Simulation summary

rhombohedral Be1 Cd4 Te5 (#160) was studied in DFT (r2SCAN), where its cell length a equals 4.507 angstrom, its c lattice constant equals 55.80 angstrom, its ρ equals 5.564 g cm⁻³, its mean nearest-neighbour (NN) spacing equals 2.721 angstrom, its shortest Te–neighbor distance in the first coordination shell equals 2.426 angstrom and its longest Te–neighbour distance in the first coordination sphere equals 2.828 angstrom.
Within r²SCAN+rVV10, SnO (Pmn21) (+1% biaxial strain in the (001) plane) is found to have a cell length a of 3.336 angstrom, a b-axis lattice constant of 5.815 angstrom, a ρ of 5.854 g cm⁻³, a mean nearest-neighbour (NN) spacing of 2.118 angstrom, a shortest O–neighbor distance in the first coordination shell of 2.118 angstrom and a longest O–neighbour distance in the first coordination sphere of 2.133 angstrom. Experimentally, unstrained SnO (tetragonal, P4/nmm) has a density of 6.45 g/cm³ (298 K).
SrCaAl2Si2O8F2 (C2) (-1.5% biaxial strain in the (010) plane) was studied in DFT (r2SCAN), where its cell length a equals 6.412 angstrom, its b-axis lattice constant equals 8.661 angstrom, its c lattice constant equals 6.861 angstrom, its ρ equals 3.868 g cm⁻³, its mean nearest-neighbour (NN) spacing equals 1.768 angstrom and its shortest Sr–neighbor distance in the first coordination shell equals 2.391 angstrom.
Within DFT (r2SCAN), hexagonal-diamond Ge (P63/mmc) is found to have a cell length a of 3.997 angstrom, a c lattice constant of 6.603 angstrom, a ρ of 5.281 g cm⁻³, a mean nearest-neighbour (NN) spacing of 2.452 angstrom and a mean Ge–neighbor distance (4 nearest neighbors) of 2.457 angstrom. When Ge (P63/mmc) is measured, a = 3.986, c = 6.577 Å (nanostructure, synchrotron X-ray diffraction). When Ge (diamond type, Fd-3m) is measured, the density is 5.35 g/cm³.
tetragonal Pb1 Se2 (#140) (+1.5% (001) biaxial strain) was studied in DFT (r2SCAN), where its cell length a equals 6.574 angstrom, its c lattice constant equals 7.702 angstrom, its ρ equals 7.288 g cm⁻³, its mean nearest-neighbour (NN) spacing equals 2.662 angstrom, its shortest Pb–neighbor distance in the first coordination shell equals 3.224 angstrom and its longest Pb–neighbour distance in the first coordination sphere equals 3.224 angstrom. Measurements on unstrained Pb1 Se2 (I4/mcm) find a = 6.427, c = 7.703 Å (powder X-ray diffraction).
Within DFT (r2SCAN), tetragonal ordered CsCaAs$_{0.5}$Sb$_{0.5}$ (#99) is found to have a cell length a of 5.316 angstrom, a c lattice constant of 8.603 angstrom, a ρ of 3.706 g cm⁻³ and a mean nearest-neighbour (NN) spacing of 3.320 angstrom.
trigonal ordered BeHg$_{0.5}$Zn$_{0.5}$Te$_2$ (#156) was studied in hybrid DFT (HSE06), where its cell length a equals 4.208 angstrom, its c lattice constant equals 14.10 angstrom, its ρ equals 6.100 g cm⁻³ and its mean nearest-neighbour (NN) spacing equals 2.541 angstrom.
hexagonal Ni2 Te1 Y2 (#187) (+2% (0001) biaxial strain) was studied in DFT (r2SCAN), where its cell length a equals 4.105 angstrom, its c lattice constant equals 7.776 angstrom, its ρ equals 6.187 g cm⁻³, its mean nearest-neighbour (NN) spacing equals 2.765 angstrom, its shortest Te–neighbor distance in the first coordination shell equals 3.188 angstrom and its longest Te–neighbour distance in the first coordination sphere equals 3.188 angstrom.
Within DFT (r2SCAN), In4GaAs5 (Imm2) is found to have a cell length a of 4.253 angstrom, a b-axis lattice constant of 21.30 angstrom, a c lattice constant of 6.023 angstrom, a ρ of 5.501 g cm⁻³ and a mean nearest-neighbour (NN) spacing of 2.569 angstrom.
monoclinic Ag1 Ge1 O5 Ta1 (#15) was studied in DFT (r2SCAN), where its cell length a equals 6.910 angstrom, its b-axis lattice constant equals 9.010 angstrom, its c lattice constant equals 7.466 angstrom, its ρ equals 6.969 g cm⁻³, its mean nearest-neighbour (NN) spacing equals 1.881 angstrom and its ∠(a, c) of the conventional cell equals 115.1 °.
Within DFT (r2SCAN), rhombohedral ordered CaSe$_{0.5}$Te$_{0.5}$ (#166) is found to have a cell length a of 4.348 angstrom, a c lattice constant of 21.39 angstrom, a ρ of 4.078 g cm⁻³ and a mean nearest-neighbour (NN) spacing of 3.047 angstrom.
trigonal Ag2 Cu1 Pt3 (#164) (+1% uniaxial deformation along [11-20]) was studied in DFT (r2SCAN), where its cell length a equals 2.769 angstrom, its c lattice constant equals 13.71 angstrom, its ρ equals 15.67 g cm⁻³, its mean nearest-neighbour (NN) spacing equals 2.695 angstrom, its shortest Pt–neighbor distance in the first coordination shell equals 2.621 angstrom and its longest Pt–neighbour distance in the first coordination sphere equals 2.886 angstrom.
Within DFT (r2SCAN), trigonal ordered In$_{0.5}$Ga$_{0.5}$As$_{0.75}$Sb$_{0.25}$ (#156) (-1.6% uniaxial deformation along [1-100]) is found to have a cell length a of 4.184 angstrom, a c lattice constant of 14.08 angstrom, a ρ of 5.506 g cm⁻³, a mean nearest-neighbour (NN) spacing of 2.548 angstrom, a shortest Sb–neighbor distance in the first coordination shell of 2.729 angstrom and a longest Sb–neighbour distance in the first coordination sphere of 2.817 angstrom.
rhombohedral ordered GeSe$_{0.5}$Te$_{0.5}$ (#160) was studied in r²SCAN+rVV10, where its cell length a equals 3.941 angstrom, its c lattice constant equals 23.91 angstrom, its ρ equals 5.448 g cm⁻³, its mean nearest-neighbour (NN) spacing equals 2.680 angstrom, its shortest Ge–neighbor distance in the first coordination shell equals 2.607 angstrom and its longest Ge–neighbour distance in the first coordination sphere equals 2.754 angstrom.
Within DFT (r2SCAN), alpha-quartz SiO$_2$ (#154) is found to have a cell length a of 4.921 angstrom, a c lattice constant of 5.416 angstrom, a ρ of 2.635 g cm⁻³, a mean nearest-neighbour (NN) spacing of 1.612 angstrom and a mean Si–neighbor distance (4 nearest neighbors) of 1.614 angstrom. When SiO2 (P3221) is measured, a = 4.913, c = 5.405 Å (alpha quartz, 298 K, X-ray powder diffraction) and the density is 2.65 g/cm³ (β-quartz (low-temperature form, trigonal), 293 K).
trigonal As1 Ga4 N3 (#156) (-1.5% uniaxial deformation along [1-100]) was studied in DFT (r2SCAN), where its cell length a equals 3.329 angstrom, its c lattice constant equals 11.30 angstrom, its ρ equals 6.003 g cm⁻³, its mean nearest-neighbour (NN) spacing equals 2.004 angstrom, its shortest As–neighbor distance in the first coordination shell equals 2.293 angstrom and its longest As–neighbour distance in the first coordination sphere equals 2.464 angstrom.